Computed values

PET-OMat-S (machine-learned potential) gives Ni8PtFe2Mn [Pmm2, #25] a G_Hill of 93.48 GPa and a polycrystalline Young's modulus (Hill) of 236.7 GPa.
PBEsol gives ordered Sc0.5Al0.5N [P4/mmm, #123] a G_Hill of 177.7 GPa, a polycrystalline Young's modulus (Hill) of 422.8 GPa, an elastic stiffness c11 of 487.5 GPa, an elastic stiffness c12 of 65.05 GPa and an elastic stiffness c13 of 133.4 GPa.
GFN1-xTB (tight binding) gives ordered In0.75Al0.25N [R3m, #160] (in the unit cell of In3GaN4) a G_Hill of 32.98 GPa, a polycrystalline Young's modulus (Hill) of 86.96 GPa, an elastic stiffness c11 of 127.0 GPa, an elastic stiffness c12 of 59.57 GPa, an elastic stiffness c13 of 52.83 GPa and an elastic stiffness c33 of 134.4 GPa.
PET-OMAD-S (machine-learned potential) gives NbP [P63/mmc, #194] (remark: doubtful: it relaxed to a cell whose proportions differ from the given one's by over 8%) a G_Hill of 44.71 GPa, a polycrystalline Young's modulus (Hill) of 123.0 GPa, an elastic stiffness c11 of 211.4 GPa, an elastic stiffness c12 of 117.9 GPa, an elastic stiffness c13 of 159.3 GPa and an elastic stiffness c33 of 199.8 GPa.
PET-OMat-S (machine-learned potential) gives NiMgPd2O4 [C2/m, #12] a G_Hill of 65.43 GPa and a polycrystalline Young's modulus (Hill) of 167.3 GPa.
r2SCAN gives In2AlP2As [P3m1] a G_Hill of 36.57 GPa, a polycrystalline Young's modulus (Hill) of 93.53 GPa, an elastic stiffness c11 of 124.6 GPa, an elastic stiffness c12 of 46.28 GPa and an elastic stiffness c13 of 38.12 GPa.
MACE-MPA-0 (machine-learned potential) gives PbZnSeTe [P3m1, #156] (remark: doubtful: the cell is unstable against strain in DFT) a G_Hill of 4.97 GPa, a polycrystalline Young's modulus (Hill) of 13.92 GPa, an elastic stiffness c11 of 51.52 GPa, an elastic stiffness c12 of 20.66 GPa, an elastic stiffness c13 of 11.46 GPa and an elastic stiffness c33 of 30.35 GPa.
PET-OMat-S+D3(BJ) (machine-learned potential) gives AlInScN3 [C2/m, #12] a G_Hill of 128.7 GPa, a polycrystalline Young's modulus (Hill) of 320.1 GPa, a Hill-averaged Poisson ratio of 0.244, a polycrystalline longitudinal sound velocity of 8.006 km s⁻¹, a transverse wave speed cT in a polycrystalline solid of 4.661 km s⁻¹ and an elastic-constant Debye temperature TD of 698.9 K.
PBEsol predicts that LiBF4 [P-43m, #215] has a G_Hill of 16.62 GPa, a polycrystalline Young's modulus (Hill) of 44.20 GPa, an elastic stiffness c11 of 72.89 GPa, an elastic stiffness c12 of 28.35 GPa and an elastic stiffness c44 of 13.65 GPa.
PET-OMat-S (machine-learned potential) gives Sc3NTe3 [P-62m, #189] a G_Hill of 16.26 GPa, a polycrystalline Young's modulus (Hill) of 43.65 GPa, an elastic stiffness c11 of 80.82 GPa, an elastic stiffness c12 of 31.60 GPa, an elastic stiffness c13 of 20.29 GPa and an elastic stiffness c33 of 110.0 GPa.
MACE-MPA-0 (machine-learned potential) predicts that NiInCo2 [Cmmm, #65] has a G_Hill of 52.87 GPa, a polycrystalline Young's modulus (Hill) of 143.0 GPa, a Hill-averaged Poisson ratio of 0.352, a polycrystalline longitudinal sound velocity of 5.051 km s⁻¹, a transverse wave speed cT in a polycrystalline solid of 2.414 km s⁻¹ and an elastic-constant Debye temperature TD of 340.9 K.
r2SCAN+D4 gives zinc-blende GaN a G_Hill of 116.5 GPa, a polycrystalline Young's modulus (Hill) of 293.6 GPa, an elastic stiffness c11 of 292.8 GPa, an elastic stiffness c12 of 159.2 GPa and an elastic stiffness c44 of 169.0 GPa. Experimentally, GaN (F-43m) has a C11 of 285 GPa (4.7 K, picosecond acoustics). Experimentally, GaN (F-43m) has a Young's modulus of 293 GPa (film, Berkovich nanoindentation), a C12 of 149 GPa (film, 515 nm, 295 K, surface Brillouin scattering) and a C44 of 157.7 GPa (film, 515 nm, 295 K, surface Brillouin scattering). Experimentally, GaN (wurtzite, P63mc) has a shear modulus of 121 GPa (single crystal, indentation).